With DFT-r2SCAN, we obtain for K2Fe2AlGaH12 (C2) (+3% biaxial strain in the (001) plane) a calculated direct gap Eg,dir of 1.688 eV.
With vdW-DF2, we obtain for bcc La a DOS near EF (about ±0.2 eV) of 3.224 states/eV per atom and a mean Fermi speed of 2.498 10⁵ m/s.
With DFT-r2SCAN, we obtain for rhombohedral ordered Cd0.4Zn0.6Se0.6Te0.4 (No. 160) (P = 1 GPa) a lattice constant a of 4.225 angstrom, a c of 52.34 angstrom, a density ρ of 5.622 g/cm^3 and an avg. NN distance rNN of 2.554 angstrom.
Calculations on cubic TiCo4Pt (No. 216) (-1% equibiaxial strain in (111)) with DFT-PBEsol yield a DOS near EF (about ±0.2 eV) of 1.507 states/eV per atom, a spin polarisation near the Fermi level of -69.20 %, a max. atomic spin moment ms of 1.420 Bohr magnetons, a magneto-crystalline anisotropy energy per atom (positive values indicate an easy axis) of 0.064 meV/atom, a K_MCA (> 0 for an easy axis) of 0.876 MJ/m³ and a M_orb for the most magnetic atomic species of 0.050 Bohr magnetons.
Calculations on tetragonal Ba2LuWO6 (No. 123) with DFT-PBEsol yield a bulk elastic modulus of 151 GPa.
With optB88-vdW, we obtain for B2 NiAl a DOS near EF (about ±0.2 eV) of 0.414 states/eV per atom, a mean Fermi speed of 7.443 10⁵ m/s, a G_VRH of 67.82 GPa, an E_VRH of 178.1 GPa, an energy per atom referenced to the CuPt-type structure of -235.0 meV/atom and an isotropic Poisson ratio (VRH) of 0.313. In experiments on NiAl (Pm-3m), the shear modulus is 71.5 GPa (polycrystal, 295 K), the Young's modulus is 206 GPa (B2) and the Poisson's ratio is 0.31 (CsCl type (B2)).
Calculations on tetragonal WCu8 (No. 139) with DFT-PBEsol yield a bulk elastic modulus of 181 GPa.
With DFT (LDA), we obtain for monoclinic ordered HgSe0.75S0.25 (No. 8) (remark: doubtful: it includes the strain energy of another functional's geometry) a configurational energy (Pm ordering taken as zero) of 0.428 meV/atom.
Calculations on triclinic H3Se2 (No. 1) (P = 1 GPa) with rev-vdW-DF2 (remark: doubtful) yield a directional harmonic mean hole mass ⟨1/mh*⟩⁻¹ of 0.990 m_0.
Calculations on tetragonal MgInSnSb (No. 99) with r2SCAN-L yield a calculated band-gap energy of 0.00 eV.
Calculations on MgZrPdHg (F-43m) with DFT-PBEsol yield a bulk elastic modulus of 117 GPa.
With DFT (LDA), we obtain for orthorhombic Al6PSb5 (No. 47) (P = 4.5 GPa) a DOS near EF (about ±0.4 eV) of 0.464 states/eV per atom.
Calculations on cubic ordered Mg0.5Zn0.5Pt3 (No. 225) (-2.4% equibiaxial strain in (111)) with HISS yield a DOS near EF (about ±0.2 eV) of 0.595 states/eV per atom, an E(ε) − E(0) of 25.70 meV/atom and a half-trace of the in-plane stress tensor (compression negative) of -12.36 GPa.
Calculations on tetragonal ordered Cd0.25Hg0.75Te (No. 121) with DFT-r2SCAN yield a lattice constant a of 6.569 angstrom, a c of 13.14 angstrom, a density ρ of 7.171 g/cm^3, an avg. NN distance rNN of 2.842 angstrom, a minimum first-shell distance around Hg of 2.846 angstrom and a distance from Hg to its farthest first-shell neighbor of 2.847 angstrom.
With optPBE-vdW, we obtain for cubic BaFeO3 (No. 221) (+2.4% uniaxial deformation along [111], cell otherwise fixed) a net magnetization of 0.71 μ_B/atom. Experimentally, unstrained BaFeO3 (cubic perovskite, Pm-3m) has a saturation moment per atom of 0.7 μB (powder, in a saturating field, magnetisation).
Calculations on monoclinic Ba3Sr3Pb2SbGe3 (No. 5) with DFT-HSE06 yield an E_f of -0.67 eV atom⁻¹.